First-principles data

| Compound | Space group | System | expt. | Theory | Remark | Result |
|---|---|---|---|---|---|---|
| Si7Ge5P16 | P1 | - | - | DD-r²SCANH | - | calculated electronic band gap 1.18 eV |
| RuPdSi | F-43m | - | - | SOGGA | - | bulk modulus K 221 GPa |
| 2H-SiC | P6<sub>3</sub>mc | -3% uniaxial strain parallel to [0001] | unstrained SiC (2H, P63mc): electronic permittivity 6.51 (in the basal plane), refractive index 2.6686 (at 500 nm); unstrained SiC (6-layer polytype, P63mc): size of the birefringence 0.043 (at 589 nm, Thibault's sodium-light value) | PBEsol | - | lowest optical phonon frequency at Γ (imaginary shown as negative) 251.6 cm⁻¹; mean high-frequency relative permittivity 7.057; mean long-wavelength refractive index 2.656; birefringence Δn (n<sub>e</sub> − n<sub>o</sub>) 0.039 |
| CdNiRhSc | F-43m | - | - | HSEsol | - | density of electronic states g(E) within roughly 0.2 eV on either side of the Fermi level 0.469 states/eV per atom; Fermi-surface average of v<sub>F</sub> 3.996 10⁵ m/s |
| SnAl<sub>4</sub>SiSe<sub>2</sub> | I-4 | - | - | r2SCAN | - | lowest optical phonon frequency at Γ (imaginary shown as negative) 86.68 cm⁻¹; mean high-frequency relative permittivity 10.00; mean long-wavelength refractive index 3.162 |
| TiAg<sub>2</sub>MgS<sub>4</sub> | I-4 | - | - | MACE-MPA-0 (machine-learned potential) | - | elastic stiffness coefficient c<sub>44</sub> 20.45 GPa; Poisson's ratio ν<sub>H</sub> in the Hill approximation 0.364; polycrystalline longitudinal elastic wave velocity v<sub>l</sub> 4.281 km/s; transverse elastic wave velocity in the polycrystal 1.976 km/s; Debye temperature derived from elastic moduli 231.3 K |
| InFe | Pm-3m | - | - | PBEsol+SOC | - | calculated electronic band gap 0.00 eV |
| Al<sub>2</sub>CuNiCo | P3m1 | - | - | PBEsol | - | formation energy per atom -0.27 eV per atom |
| PtLaAs | I4<sub>1</sub>md | (110) biaxial strain, ε = +1.5% | - | SevenNet-0 (machine-learned potential) | without LO-TO splitting | highest optical phonon frequency at Γ 172 cm⁻¹ |
| YGaSe2 | Pm | - | - | PBEsol | - | formation energy per atom -1.32 eV per atom |
| Cd<sub>2</sub>Pb<sub>4</sub>S<sub>3</sub>Se<sub>3</sub> | C2/m | +1.5% uniaxial strain parallel to [010] | - | HSE06 | - | cell length a 7.260 Å; cell length b 12.70 Å; unit-cell edge length c 7.263 Å; calculated density 7.376 g/cc; average nearest-neighbor distance 2.842 Å; distance from lead to the closest atom in its first coordination shell 2.911 Å |
| Al<sub>2</sub>Co | Fm-3m | - | - | r2SCAN | - | volume 14.7 Å³ per atom |
| CdRbSbCl<sub>6</sub> | P312 | - | - | r2SCAN | - | cell length a 6.901 Å; unit-cell edge length c 7.225 Å; calculated density 2.966 g/cc; average nearest-neighbor distance 2.721 Å; mean nearest-neighbour (NN) distance of chlorine for a coordination number of 2 2.658 Å |
| AuK<sub>5</sub>P<sub>2</sub> | R-3m | - | - | MACE-MPA-0+D3(BJ) (machine-learned potential) | - | Hill-averaged shear modulus G<sub>H</sub> 9.69 GPa; Hill-averaged Young's modulus 25.73 GPa; elastic stiffness coefficient c<sub>11</sub> 44.91 GPa; elastic stiffness coefficient c<sub>12</sub> 21.35 GPa; elastic stiffness coefficient c<sub>13</sub> 8.66 GPa; elastic stiffness coefficient c<sub>33</sub> 57.67 GPa |
| NiAs-type ScTe | - | +1% uniaxial strain parallel to [1-100] | - | AM05 | - | density of electronic states g(E) within roughly 0.2 eV on either side of the Fermi level 0.855 states/eV per atom |
| HgAs<sub>2</sub>S<sub>4</sub> | C2/m | - | - | WC | - | harmonic mean of the directional hole effective masses 0.889 mₑ |
| Cu<sub>2</sub>CaSiTe<sub>4</sub> | I-42m | - | - | HSE06 | - | calculated direct band gap 2.235 eV |
| ThSe2Cl2 | C2/m | +1.5% biaxial strain in the (001) plane | - | HSE06+D3(BJ) | without LO-TO splitting | highest optical phonon frequency at Γ 302 cm⁻¹ |
| Ta<sub>3</sub>GeAs<sub>5</sub> | C2 | - | - | PBEsol | - | formation energy per atom -0.19 eV per atom |
| Hf2VCN2 | Cm | - | - | r2SCAN | - | volume 11.2 Å³ per atom |
| VB2 | R-3m | +0.8% uniaxial strain along [0001] | unstrained VB2 (phase not stated): band gap 0 eV (metallic, no gap) | r2SCAN | - | calculated electronic band gap 0.00 eV |
| NbCsBr<sub>6</sub> | R-3m | - | - | SCAN+rVV10 | - | formation energy per atom -1.46 eV per atom |
| Pt<sub>4</sub>Nb<sub>3</sub>Ta | Fmm2 | - | - | PBEsol | - | polycrystalline longitudinal elastic wave velocity v<sub>l</sub> 5.086 km/s; transverse elastic wave velocity in the polycrystal 2.728 km/s; Debye temperature derived from elastic moduli 360.6 K |
| Mn<sub>2</sub>SrH<sub>6</sub> | P6/mmm | - | - | PBEsol | - | net spin moment 0.71 μB per atom |
| NaCaLaBr6 | P3 | -1.5% biaxial strain in the (11-20) plane | - | HSE06 | - | calculated direct band gap 4.946 eV |
| WMoSc<sub>2</sub>Mg<sub>2</sub>O<sub>8</sub> | C2/m | at 5 GPa | - | r²SCAN+D3(BJ)-ATM | not the ground state | volume 11.2 Å³ per atom |
| Au<sub>2</sub>TiHf | P4mm | (001) plane strained biaxially by -2.25%, remaining dimensions unchanged | - | PET-MAD-S 1.6 (machine-learned potential) | - | lowest optical phonon frequency at Γ (imaginary shown as negative) 108.2 cm⁻¹ |
| FeLaBa<sub>2</sub>O<sub>6</sub> | Fm-3m | - | - | LAK | not the ground state; doubtful | harmonic mean of the directional hole effective masses 1.798 mₑ |
| Ca<sub>5</sub>SrO<sub>6</sub> | C2/m | - | - | r²SCAN+D4 | - | calculated direct band gap 4.352 eV |
| In<sub>3</sub>AlSe<sub>8</sub> | Cm | - | - | rVV10 | - | formation energy per atom -0.39 eV per atom |
| InCdSc<sub>2</sub> | Fm-3m | - | - | BEEF-vdW | - | lowest optical phonon frequency at Γ (imaginary shown as negative) 111.9 cm⁻¹ |
| LaBa<sub>2</sub>O<sub>3</sub>F | P4/nmm | - | - | HSE06 | - | electron band mass 0.58 mₑ |